With GGA-PBEsol, we obtain for ordered AlP0.5As0.25Sb0.25 in Amm2 (+0.75% biaxial strain in the (001) plane) a mean atomic volume of 23.2 Å³ per atom.
Measurements on unstrained BeO (P63mc) find a volume of 6.90 Å³/atom (diffraction). With r²SCAN, we obtain for wurtzite BeO (+2.4% uniaxial strain along [1-100]) a mean atomic volume of 7.0 Å³ per atom.
Calculations on BaMgCu2P2 in P-3m1 with r²SCAN yield a mean atomic volume of 18.7 Å³ per atom.
Calculations on V4NiPd in Cmmm (+1.5% biaxial strain in the (001) plane) with SevenNet-l3i5 (machine-learned potential) yield a mean atomic volume of 13.4 Å³ per atom.
Calculations on BiSbTe2I2 in Pm with HSE06+D3 yield a mean atomic volume of 37.6 Å³ per atom.
Calculations on ZnPInS4 in Imma with r²SCAN yield a mean atomic volume of 20.2 Å³ per atom.
With GGA-PBEsol, we obtain for MnFeZn2 in Fm-3m a mean atomic volume of 12.2 Å³ per atom.
With PET-MAD-S 1.6 (machine-learned potential), we obtain for ZrSc3In2Al2 in I4mm a mean atomic volume of 20.7 Å³ per atom.